DFT results

| crystal | space group | theory | remark | result | experiment |
|---|---|---|---|---|---|
| FeS$_{5}$Ta$_{2}$ | #63 | r²SCAN+rVV10 | - | volume per atom 20 Å³/atom | - |
| AcHS | P63/mmc | DFT (r2SCAN) | - | E above hull 0.0 meV atom⁻¹; cohesive energy of the solid 4.78 eV/atom; mass density 7.08 g/cm3; energy of formation including the spin-orbit interaction -1.839 eV/atom | - |
| Bi$_{3}$LuO$_{6}$ | #148 | r²SCAN shifted to the HSE06 gap | - | photon energy at which the direct absorption coefficient reaches 1 μm⁻¹ 3.58 eV; calculated energy difference ΔE (absorption onset minus band gap) 0.13 eV; photon energy at which the direct absorption coefficient reaches 10 μm⁻¹ 4.01 eV; direct-transition absorption coefficient α(589 nm) 0.00 per μm; ideal PCE at 0.5 μm absorber thickness (direct transitions only) 0.9 % | - |
| BaF$_{6}$HgPd | #5 | DFT (r2SCAN) | - | hole effective mass along [010] 0.48 m0; out-of-plane hole effective mass (⊥ ab) 12 m0 | - |
| Ga$_{2}$NiPtTi$_{2}$ | #187 | DFT (r2SCAN) | - | Ti-projected spin moment magnitude from a calculation with spin-orbit coupling 0.43 μB | - |
| N$_{8}$Ru$_{3}$Sr$_{8}$ | #12 | DFT (r2SCAN) | - | bulk elastic modulus 68 GPa | - |
| Ga$_{2}$La$_{5}$Rh$_{3}$ | #199 | DFT (r2SCAN) | - | La-5d N(E$_{F}$) per eV per La atom 1.15; La-4f N(E$_{F}$) per eV per La atom 0.14; Rh-4d N(E$_{F}$) per eV per Rh atom 0.43; Ga-4s N(E$_{F}$) per eV per Ga atom 0.042; Ga-4p N(E$_{F}$) per eV per Ga atom 0.80 | - |
| Ni$_{3}$PtSi$_{4}$ | #6 | DFT (r2SCAN) | - | ε$_{2}$^inter(3 eV) 13; ε$_{2}$^inter(5 eV) 13 | - |
| GeMoSc | #129 | DFT (r2SCAN) | - | nearest-neighbour bond length d(Mo–Ge) 2.69 angstrom; distance between nearest molybdenum atoms 2.69 angstrom; nearest-neighbour bond length d(Sc–Ge) 2.78 angstrom | - |
| FeGaS$_{7}$Sm$_{3}$ | #173 | DFT (r2SCAN) | - | volume per atom 21 Å³/atom | volume = 21.08 Å³/atom (293 K, diffraction) |
| CoGe$_{4}$La$_{2}$Rh | #38 | DFT (r2SCAN) | - | La-5d N(E$_{F}$) per eV per La atom 0.42; La-4f N(E$_{F}$) per eV per La atom 0.069; Co-3d N(E$_{F}$) per eV per Co atom 0.75; Rh-4d N(E$_{F}$) per eV per Rh atom 0.37; Ge-4s N(E$_{F}$) per eV per Ge atom 0.029; Ge-4p N(E$_{F}$) per eV per Ge atom 0.24 | - |
| Cl$_{8}$Fe$_{2}$Ti | #12 | hybrid DFT (HSE06) | - | largest magnitude of the magnetisation integrated over one Fe-centred atomic sphere 3.45 μB | - |
| BiScSr | #139 | r²SCAN+rVV10 | - | ε′(633 nm) 11; Im(ε) at 633 nm 4.7 | - |
| CsNa2BSeS2 | Pmmn | r²SCAN+rVV10 | - | volume per atom 26 Å³/atom | - |
| C$_{7}$H$_{2}$NBr$_{3}$ | #11 | r²SCAN+rVV10 | - | nearest-neighbour bond length d(C–H) 1.08 angstrom; nearest-neighbour bond length d(C–N) 1.16 angstrom; distance between nearest carbon atoms 1.38 angstrom; nearest-neighbour bond length d(C–Br) 1.88 angstrom | - |
| Co$_{4}$RuSc$_{5}$ | #123 | DFT (r2SCAN) | metallic, and in good metals electrons carry most of the heat | Pugh's ratio B/G 1.61; longitudinal sound velocity v$_{L}$ 5.73 km s⁻¹; transverse sound velocity 3.34 km s⁻¹; Debye-averaged speed of sound 3.70 km s⁻¹; Θ$_{D}$ 440 K; minimum lattice contribution to the thermal conductivity 1.1 W/m-K | - |